First-principles data

| compound | space group | system | experiment | functional | result |
|---|---|---|---|---|---|
| SiO2 | I-42d | Li substituting for Si, 12.5% Li | - | r²SCAN | net spin moment of the cell 3 μB; largest spin moment on one atom 0.548 μB |
| Ga4N3P | R3m | (11-20) surface, 8.3 Å film | - | GGA-PBEsol | surface energy 0.9 J/m² |
| BaAgI3 | C2/m | neutral I vacancy (next to 2 Ag), 30-atom cell, from the pure elements | - | GGA-PBEsol | defect formation energy 3.3 eV |
| barium manganese arsenide | I4/mmm, tetragonal | - | ordered moment = 3.9 μB (ThCr2Si2 type, for Mn) | GGA-PBEsol | density of states within about 0.4 eV of the Fermi level 0.443 states/eV per atom; largest spin moment on one atom 3.206 μB |